We ran r²SCAN on N2Zn3 (R-3c) and found that its computed band gap is 0.2 eV. In experiments on N2Zn3 (cubic anti-bixbyite, Ia-3), the band gap is 1.2 eV (film, optical transmittance and reflectance).
When AlV3 (Cmcm) is calculated with vdW-DF-cx, the computed band gap is 0.0 eV. When AlV3 (A15, Pm-3n) is measured, the band gap is 0 eV (a metal, no gap).
We ran HSE06+D3 on O6Pt2Sn (C2/m) (strained +4.5% in shear between [001] and [010]) and found that its computed band gap is 3.3 eV.
When zinc-blende SeZn (F-43m) is calculated with r²SCAN, the computed band gap is 1.9 eV. Experiment gives it a band gap of 2.6 eV (0 K).
We ran r2SCAN+SOC on LaCoNb2O7Br (P4/mmm) and found that its computed band gap is 0.0 eV.
We ran GAM on ZrFeCo4 (F-43m) (-3.6% biaxial strain in the (001) plane, other dimensions held) and found that its computed band gap is 0.0 eV.
We ran HSE12s+SOC on Al5As4Bi3Ga2 (R3m) and found that its computed band gap is 0.2 eV.
We ran SCAN on CaF6Ge (P-31c) and found that its computed band gap is 7.2 eV.
When Al16CuRhRu6 (C2/m) (biaxial ε∥ = +3%, (001) plane) is calculated with r²SCAN, the computed band gap is 0.0 eV.
We ran LDA+U on C12H16NiO2S8 (P-1) and found that its computed band gap is 0.5 eV.
We ran HSE12s on HfSe6Zr2 (P-31c) ((0001) plane strained biaxially by +2%, remaining dimensions unchanged) and found that its computed band gap is 1.1 eV.
When Cu4Zn2SiGeS8 (Amm2) is calculated with HSE12s, the computed band gap is 2.1 eV.
When CuMnP2Y (I-4m2) is calculated with LDA (remark: not the ground state), the computed band gap is 0.0 eV.
When C22H14N2 (P21/c) (at 3 gigapascals) is calculated with HSE06+D3(BJ), the computed band gap is 2.7 eV.
When CNORb (R3m) is calculated with vdW-DF2, the computed band gap is 3.7 eV.
We ran LAK on Ge2S3Se3Sn (P3m1) and found that its computed band gap is 0.4 eV.
We ran TM on Sn3Te4 (R-3m) ((0001) plane strained biaxially by +1.5%, remaining dimensions unchanged) and found that its computed band gap is 0.0 eV.
We ran HSE06 on Al5Cu6Ta (Cmmm) ((001) plane strained biaxially by +2.4%, remaining dimensions unchanged) and found that its computed band gap is 0.0 eV.
When Cr4NiTa5 (P4/mmm) is calculated with HISS, the computed band gap is 0.0 eV.
When SeTiZr3 (Pm-3m) is calculated with HSE06, the computed band gap is 0.0 eV.
We ran r²SCAN on Mo4TaW5 (P4/mmm) and found that its computed band gap is 0.0 eV.
We ran PBEsol on ZrTiPd2Si4 (Pm) (-0.75% biaxial strain in the (001) plane) and found that its computed band gap is 0.0 eV.
When BaCoO6PbU (P4/nmm) is calculated with r²SCAN (remark: doubtful), the computed band gap is 0.0 eV.
When SeSn (Pm-3m) (cell parameters taken from PbSe) is calculated with rSCAN, the computed band gap is 0.0 eV. Measurements on unstrained SeSn (orthorhombic distorted rocksalt) find a band gap of 0.9 eV.